Computed values

At the GGA-PBEsol level, Mo2GeSi (Fm-3m, cubic) shows a formation enthalpy of -0.06 eV/atom.
According to GGA-PBEsol, Sr4SeO3 (Pm-3m, cubic) has a formation enthalpy of -2.31 eV/atom.
Experimentally, AlRh (Pm-3m) has a formation enthalpy of -212.7 kJ/mol (powder, direct synthesis calorimetry). According to r²SCAN, CsCl-type AlRh has a formation enthalpy of -1.17 eV/atom.
According to r²SCAN, WHfN (P3m1, trigonal) has a formation enthalpy of -0.72 eV/atom.
At the PET-OMat-S (machine-learned potential) level, TiMoN (R3m) shows a formation enthalpy of -0.82 eV/atom.
At the r²SCAN level, CoAgAl2 (Fm-3m) shows a formation enthalpy of -0.10 eV/atom.
According to WC, Mo2TaN3 (P-62m, hexagonal) has a formation enthalpy of -1.01 eV/atom.
At the GGA-PBE level, Zr3HfN4 (P4/mmm, tetragonal) shows a formation enthalpy of -1.76 eV/atom.
According to PET-OMat-S (machine-learned potential), Zr3NbN4 (P4/mmm) has a formation enthalpy of -1.60 eV/atom.
At the PET-MAD-S 1.6 (machine-learned potential) level, In2LiGe (Fm-3m, cubic) shows a formation enthalpy of 0.00 eV/atom.
At the r2SCAN+rVV10 level, SiGe (Imm2, orthorhombic) shows a formation enthalpy of 0.13 eV/atom.
At the GGA-PBE level, W2GeSi (P-6m2) shows a formation enthalpy of 0.12 eV/atom.
According to LDA, Mg3SbAs (C2/m, monoclinic) has a formation enthalpy of -0.50 eV/atom.
At the vdW-DF-cx level, GaLiGe (F-43m, cubic) shows a formation enthalpy of -0.29 eV/atom.
At the GGA-PBEsol level, BaLiAs (P-6m2, hexagonal) shows a formation enthalpy of -0.97 eV/atom.
According to GGA-PBEsol, RbAg3Br4 (Pm-3m) has a formation enthalpy of -0.61 eV/atom.
At the PET-OMAD-S (machine-learned potential) level, NbVN2 (P-6m2, hexagonal) shows a formation enthalpy of -1.27 eV/atom.
At the r²SCAN level, RuZr2C (P63/mmc, hexagonal) shows a formation enthalpy of -0.59 eV/atom.
In experiments on HfSiO4 (I41/amd), the formation enthalpy is -2050 kJ/mol (powder, 298 K, drop solution calorimetry). At the MACE-MPA-0 (machine-learned potential) level, hafnon (HfSiO4) shows a formation enthalpy of -3.37 eV/atom.
According to MACE-MPA-0 (machine-learned potential), In2PdNi3 (P-6m2, hexagonal) has a formation enthalpy of -0.11 eV/atom.
At the PET-MAD-S 1.6 (machine-learned potential) level, Ti3AlGe (Pm-3m) shows a formation enthalpy of 0.21 eV/atom.
At the r²SCAN level, Ti3CN2 (P-3m1, trigonal) shows a formation enthalpy of -1.67 eV/atom.
As measured, CdSe (P63mc) has a formation enthalpy of -144.8 kJ/mol, or -0.7504 eV/atom. At the AM05 level, zinc-blende CdSe (F-43m) shows a formation enthalpy of -0.57 eV/atom.
According to GGA-PBEsol, In4P3As (I-42m, tetragonal) has a formation enthalpy of -0.20 eV/atom.